Computed values

Formula, Space group, System, Theory, Remark, Calculated energy gap [eV], measured
Ba2Zn3CdO6, C2, -, DFT-PBEsol, -, 1.17, -
CrIr3, "Pm-3m, no. 221", (110)-plane biaxial strain: +1.5%, DFT-r2SCAN, -, 0.00, -
ZrPtGe, "P-6m2, no. 187", -, DFT-r2SCAN, -, 0.00, -
HfRuIrGa, "F-43m, no. 216", keeping the TiRuIrGa lattice, DFT-HSE06, doubtful, 0.27, -
Ag2HgI4, P-42m, -, DFT-PBEsol, -, 0.97, "Ag2HgI4 (I-4): band gap = 2.45 eV (nanostructure, diffuse reflectance)"
Ba3SiO5, P-43m, -, M05, -, 5.56, -
V4InAlC2, "P-6m2, no. 187", -, DFT (LDA), -, 0.00, -
LaTaN2Se, P4mm, -, DFT-r2SCAN, -, 0.89, -
TiPdGe, P-62m, -, HSE03, -, 0.00, -
Zr2Se3Te, "P3m1, no. 156", -, HSE06+D3(BJ), -, 0.00, -
2H-AuAlO2, P63/mmc, -, HSE12s, -, 1.91, -
Sr2CdSb2, "Cmc21, no. 36", under uniaxial strain of -0.5% in the [001] direction, DFT-r2SCAN, -, 1.04, -
ScAgZnAl, "F-43m, no. 216", (001)-plane biaxial strain: +2%, DFT-PBEsol, -, 0.00, -
LiInAs, P-3m1, on the lattice of LiInP, DFT-r2SCAN, -, 0.52, -
K2PdS2, "Cmc21, no. 36", -, DFT-HSE06, -, 2.30, -
Ca3S2Se, P-3m1, -2.4% biaxial strain in the (10-10) plane, WC, -, 1.91, -
InAl4P2N3, "R3m, no. 160", -, DFT-r2SCAN, -, 0.00, -
Ca3Pd6SnPb2, "Immm, no. 71", -, BEEF-vdW, -, 0.00, -
BaBi2O4, "R-3m, no. 166", -, GW (G0W0 from r²SCAN), -, 3.41, -
Ca2BiIO6, "R3, no. 146", -, LAK, -, 2.36, -
Na4TlI5, "Immm, no. 71", -, r²SCAN+D4, -, 3.44, -
NaLiAl2O4, "R-3m, no. 166", 2/2 SL, GW (G0W0 from r²SCAN), -, 8.32, -
Na2MgTiSe4, "I-4, no. 82", 1 GPa, DFT-r2SCAN, -, 2.15, -
MgCdPbZnSe4, "I-4, no. 82", -, DFT-HSE06, -, 1.96, -